First-principles data

HSE06 run on CuN2Na5 in #139 (remark: doubtful: it includes the strain energy of another functional's geometry) finished: energy of mixing ΔE_mix (reference states: Cu3N and Na3N, both in space group Pm-3m) = -95.08 meV atom⁻¹
PBEsol run on AgPt4 in #166, neutral Pt-site vacancy (next to 12 Pt), 35-atom cell, Ag-rich finished: defect formation energy = 0.80 eV
HSEsol run on AsSc4Te3 in #139 finished: computed band gap = 0.00 eV
OFR2 run on Ag7Cu2 in C2/m, neutral Ag vacancy (site 4 of 4), 27-atom cell finished: near-Fermi-level density of states (DOS, window half-width ≈ 0.4 eV) = 0.269 states/eV per atom
PET-MAD-S 1.6 (machine-learned potential) run on Ag8Au2Bi3SbSn2 in #42 finished: volume = 21.6 Å^3/atom
r2SCAN run on N3WY in #6, O dopant on a N site (site 2 of 3), 1 in 21 finished: unit-cell edge length a = 3.987 Å, b-axis lattice constant = 3.648 Å, cell parameter along the c axis = 5.561 Å, average nearest-neighbor distance at the doped site = 1.833 Å, relative change in volume per atom = -0.914 %
r2SCAN+SOC run on Mo3TaTi2 in #99 (remark: doubtful: it includes the strain energy of another functional's geometry) finished: ΔE_f = -0.10 eV atom⁻¹
r2SCAN run on Nb2GaB in P63/mmc finished: volume = 15.1 Å^3/atom
PBEsol run on B4Fe3W in #7 finished: near-Fermi-level density of states (DOS, window half-width ≈ 0.4 eV) = 0.640 states/eV per atom, spin polarization near the Fermi level = -29.66 %, max. atomic spin moment m_s = 1.564 μB, energy of mixing ΔE_mix (reference states: WB and FeB, both in space group I41/amd) = 83.07 meV atom⁻¹
PET-MAD-S 1.6 (machine-learned potential) run on Mg4CdTe5 in R3m, neutral Te vacancy (site 3 of 5), 30-atom cell, from the pure elements finished: defect formation energy = 4.40 eV
HISS run on O2Sn in #62, (001) facet, 16.9 Å film finished: computed band gap = 4.00 eV [observed: bulk O2Sn (rutile, P42/mnm): band gap = 3.7 eV]
r2SCAN+D3(BJ)-ATM run on Cu2SSe2Sn in #36, (110) facet, 11.8 Å film finished: E_vac − E_VBM = 5.17 eV
r2SCAN run on Ca2Sr5 in #15, (001) facet, 5.3 Å film finished: work function = 2.50 eV
HSE06 run on Ba6Ga5N in R-3c, Sn substituting for Ga (4-fold site), 1 in 10 (remark: doubtful: the average over energy may be far from the value at the Fermi level itself, and can even change the other way) finished: near-Fermi-level density of states (DOS, window half-width ≈ 0.4 eV) = 0.404 states/eV per atom
HISS run on CuHfPd in #107, (110) facet, 9.5 Å film finished: near-Fermi-level density of states (DOS, window half-width ≈ 0.2 eV) = 0.357 states/eV per atom
HSE06 run on Mo2Ga2C in P63/mmc finished: B_0 = 177 GPa [observed: bulk modulus = 139 GPa (synchrotron X-ray diffraction in a diamond anvil cell)]
r2SCAN run on Au8Ge in #139, (110) facet, 6.2 Å film finished: γ_surf = 1.01 J/m^2
HSE06 run on Al5N6Sc in #115, neutral N-site vacancy (site 2 of 3), 48-atom cell finished: computed largest gap near E_F = 2.511 eV, computed highest occupied to lowest unoccupied eigenvalue gap = 0.000 eV
MS-PBEl run on Ru3V5 in #65 (remark: doubtful: it includes the strain energy of another functional's geometry) finished: ΔE_f = -0.38 eV atom⁻¹
PBEsol run on Ga3NAsSb in Cm finished: B_0 = 79 GPa
HSEsol run on Hf2S10VZr2 in #12, neutral Hf antisite on the Zr site, 30-atom cell finished: total spin magnetic moment of the cell = 2 μB, max. atomic spin moment m_s = 1.105 μB
r2SCAN run on Al3MnSc3Si2 in #189, (10-10) facet, 5.7 Å film (remark: not the ground state) finished: mean NN distance = 2.615 Å, film thickness measured between the outermost atomic centers = 4.525 Å, minimum atomic pair distance r_min = 2.546 Å
PBEsol run on Ba4GaGe7 in #187 finished: ΔE_f = -0.54 eV atom⁻¹
PBEsol run on MnSn in #191, (10-10) facet, 7.7 Å film finished: γ_surf = 1.47 J/m^2